DFT results

hafnium lead boride (Hf3PbB) (#221) by r²SCAN+rVV10 -> volume 19.3 Å³ per atom
NaGa2F7 (Imma) by DFT-r2SCAN -> volume 13.5 Å³ per atom
Cu3Au-type TaIr3 by DFT-PBE -> volume 15.1 Å³ per atom; vs measured: volume 14.70 Å³/atom (diffraction)
Ba2CaF6 (P21/c) by r²SCAN+rVV10 -> volume 16.1 Å³ per atom
uranium arsenide (UAs2) (#129) by DFT-r2SCAN -> volume 21.9 Å³ per atom; vs measured: volume 21.15 Å³/atom (diffraction)
cadmium uranium oxide (CdUO4) (#166) by DFT-r2SCAN -> volume 12.6 Å³ per atom; vs measured: CdUO4 (Cmmm): volume 14.09 Å³/atom (diffraction)
intermetallic CsPt4Zn2 (#123) by DFT-PBE -> volume 21.3 Å³ per atom
AuBe5-type UNi5 by DFT-r2SCAN -> volume 12.6 Å³ per atom
Nb2CSe2 (#156) by r²SCAN+rVV10 -> volume 17.3 Å³ per atom
lead cadmium titanium oxide (PbCd2TiO6) (#146) by r²SCAN+rVV10 -> volume 12.7 Å³ per atom
Zn2P2Se3S3 (#148) by r²SCAN+rVV10 -> volume 21.2 Å³ per atom
Dy2MgPd2 (P4/mbm) by DFT-r2SCAN -> volume 22.0 Å³ per atom